First-principles data

Within AFQMC on cohesion (against r2SCAN+rVV10), rhombohedral MgHgSeS in R3m, no. 160 is found to have an auxiliary-field quantum Monte Carlo correction to the cohesive energy of -0.10 eV/atom. Ca2SnS4 in Pmn21 was studied in r2SCAN+rVV10, where its theoretical density equals 2.99 g/cm^3, its energy relative to the most stable decomposition products equals 110 meV atom⁻¹ and its cohesive energy equals 4.42 eV/atom. In experiments on Ca2SnS4 (orthorhombic, Pnma), the density is 2.9256 g/cm³ (calculated from X-ray cell). trigonal Ge2Sb2S5 in P-3m1, no. 164 was studied in optB86b-vdW, where its atomic volume equals 22.6 A^3/atom. rhombohedral MoBO3 in R-3c, no. 167 was studied in r2SCAN meta-GGA, where its theoretical density equals 5.13 g/cm^3, its energy relative to the most stable decomposition products equals 56 meV atom⁻¹ and its cohesive energy equals 6.23 eV/atom. The (100) facet of tetragonal BaLa2Se4 in I-42d, no. 122 was studied in r2SCAN meta-GGA, where its surface energy γ equals 0.60 J m-2. hexagonal BaTa3Zn5 in P-6m2, no. 187 was studied in r2SCAN meta-GGA, where its atomic volume equals 20.2 A^3/atom. orthorhombic Y3NiO6 in Cmc2_1, no. 36 was studied in r2SCAN+U, where its calculated lowest direct bandgap equals 1.75 eV. orthorhombic SrSnSb2 in P2_12_12_1, no. 19 was studied in r2SCAN+rVV10, where its modulus of rigidity (G) equals 18 GPa and its modulus of elasticity equals 45 GPa. Within r2SCAN+rVV10, cubic GeP in Fm-3m, no. 225 is found to have a calculated bandgap of 0.00 eV. When GeP (C2/m) is measured, the band gap is 0.9 eV. Within r2SCAN+U, orthorhombic Y4FeTaO10 in Pmc2_1, no. 26 is found to have a total magnetic moment per atom of 0.00 μ_B/atom. orthorhombic CsCuHfS3 in Cmcm, no. 63 was studied in HSE06 hybrid DFT, where its calculated lowest direct bandgap equals 1.67 eV and its calculated fundamental gap including spin–orbit effects equals 1.67 eV. Measurements on it find a band gap of 1.7 eV (powder, diffuse reflectance). spinel-type Fe2AlO4 was studied in r2SCAN+U, where its relative mass loss Δm/m0 for the first O2 release step equals 15.8 %. triclinic CrFePtCu in P-1, no. 2 was studied in r2SCAN meta-GGA, where its theoretical density equals 11.43 g/cm^3, its cohesive energy equals 4.54 eV/atom and its electronic density of states at the Fermi level N(EF) equals 0.668 per eV per atom. Within r2SCAN meta-GGA, monoclinic Cu2RuWO6 in P2/c, no. 13 is found to have a theoretical density of 6.40 g/cm^3, an energy relative to the most stable decomposition products of 119 meV atom⁻¹, a cohesive energy of 5.23 eV/atom and an electronic density of states at the Fermi level N(EF) of 0.08 per eV per atom. CuSn2Bi3 in P-3 was studied in r2SCAN+rVV10, where its theoretical density equals 8.31 g/cm^3, its energy relative to the most stable decomposition products equals 57 meV atom⁻¹, its cohesive energy equals 3.07 eV/atom and its electronic density of states at the Fermi level N(EF) equals 0.20 per eV per atom. monoclinic CaFeVO4 in P2_1/c, no. 14 was studied in r2SCAN+U, where its atomic volume equals 10.6 A^3/atom. Within r2SCAN meta-GGA, Mn2CoSi3 in P212121 is found to have a total magnetic moment per atom of 0.69 μ_B/atom. Within r2SCAN meta-GGA, hexagonal Nb4Mn3Be5 in P-6m2, no. 187 (remark: the magnetic order is undecided) is found to have a largest local moment of 2.09 μB, a Js of 0.00 T, an abs((N_↑ − N_↓)/(N_↑ + N_↓)) at EF of 0.00 % and an energy gain of the FM state over the most stable alternative spin configuration of -90.9 meV per magnetic atom. Within r2SCAN+rVV10, the (10-13) facet of hexagonal Sc2MnCo3 in P6_3/mmc, no. 194 is found to have a surface energy γ of 2.23 J m-2. trigonal In3Ti2N5 in P3, no. 143 was studied in r2SCAN meta-GGA, where its atomic volume equals 13.7 A^3/atom. V2MoSe6 in P-31m was studied in r2SCAN+rVV10, where its atomic volume equals 20.5 A^3/atom. monoclinic VPdGe2 in P2_1/m, no. 11 was studied in r2SCAN meta-GGA, where its bulk modulus K equals 121 GPa. triclinic NiAuO2(NO3) in P-1, no. 2 was studied in r2SCAN+rVV10, where its largest local moment equals 1.63 μB, its Js equals 0.00 T and its energy gain of the FM state over the most stable alternative spin configuration equals -5 meV per magnetic atom. The (001) surface of anti-Ruddlesden–Popper Ca4As2O in I4/mmm was studied in r2SCAN+rVV10, where its ionisation energy equals 3.60 eV.